Simulation summary

compound  space group  system  lab value  theory  remark  result
rhombohedral intermetallic Co₅Pd  R32, #155  -1% uniaxial strain parallel to [11̄00]  -  DFT-PBEsol  -  magnetic moment per atom 1.4 Bohr magnetons per atom
double perovskite RuLa₂LiO₆  -  under biaxial strain of -0.75% in the (100) plane  unstrained RuLa2LiO6 (P21/c): volume 12.20 Å³/atom (diffraction)  PET-OMat-S (machine-learned potential)  not the ground state  mean atomic volume 12 Å3/atom
tetragonal CeVO₄ (cerium vanadium oxide)  I4₁/amd, #141  under biaxial strain of +1.6% in the (100) plane  unstrained CeVO4 (I41/amd): band gap 1.8 eV (powder, diffuse reflectance)  DFT-PBE  -  calculated energy gap 0.0 eV
Hg2AsF  R-3m  at 10 GPa  -  DFT-PBEsol  -  density 12.62 g/cm³
trigonal CdZnTe₂ (cadmium zinc telluride)  P3m1, #156  under 1.5 GPa pressure  -  PET-OMat-S+D3(BJ) (machine-learned potential)  -  min. optical phonon freq. at Γ (imag. as negative) 24.89 1/cm
monoclinic V₆CN₅  P2/m, #10  under biaxial strain of +2% in the (001) plane  -  DFT-r2SCAN  -  longest N–neighbour distance in the first coordination sphere 2.141 angstrom; (001) out-of-plane strain -1.567 %
cubic intermetallic Co₃Au  Pm3̄m, #221  +1.5% uniaxial strain parallel to [111]  -  DFT-PBEsol  -  mean atomic volume 12 Å3/atom
monoclinic Fe₅CoNi₂B₈ (iron cobalt nickel boride)  Pm, #6  +2% uniaxial strain parallel to [100]  -  DFT-PBEsol  -  a 5.342 angstrom; b lattice parameter 2.955 angstrom; c lattice constant 7.837 angstrom; density 7.275 g/cm³; mean NN distance 1.945 angstrom; shortest center-to-vertex distance in the Co coordination polyhedron 2.090 angstrom
B1 ZrN  -  -  volume 11.99 Å³/atom (diffraction)  DFT-r2SCAN  -  mean atomic volume 12 Å3/atom
wurtzite MgTe  P6₃mc, #186  -  band gap 3.49 eV (β, wurtzite, direct)  PBE0@PBE  -  calculated energy gap 3.8 eV
rhombohedral CdSiAs₂  R3m, #160  under biaxial strain of +2.4% in the (0001) plane  unstrained CdSiAs2 (chalcopyrite, I-42d): density 5.117 g/cm³ (X-ray)  DFT-PBEsol  -  a 4.195 angstrom; c lattice constant 19.88 angstrom; density 4.773 g/cm³; mean NN distance 2.429 angstrom; shortest center-to-vertex distance in the As coordination polyhedron 2.297 angstrom; longest As–neighbour distance in the first coordination sphere 2.664 angstrom
monoclinic intermetallic PtNi₅  P2/m, #10  -  -  DFT-r2SCAN  -  magnetic moment per atom 0.7 Bohr magnetons per atom
orthorhombic intermetallic RuPtCu₂Al₈  C222, #21  biaxially strained by -2.25% in the (001) plane, cell otherwise fixed  -  PET-MAD-S 1.6 (machine-learned potential)  -  strain energy per atom 13.23 meV per atom; average in-plane normal stress (+ tensile, − compressive) -6.549 GPa
trigonal Ga₂AlN₃ (gallium aluminum nitride)  P3m1, #156  P3m1-type order, 17% pairs of dissimilar atoms  -  PBE+D3(BJ)  doubtful: it includes the strain energy of another functional's geometry  formation energy per atom -0.9 eV atom⁻¹
orthorhombic NaLiC₂ (sodium lithium carbide)  Imm2, #44  under biaxial strain of +3% in the (010) plane  -  GW (G₀W₀@PBE)  -  calculated minimum direct band gap 5.696 eV
WTeSe  -  sheet  -  DFT-PBEsol  without LO-TO splitting  highest Γ-point phonon frequency 285 1/cm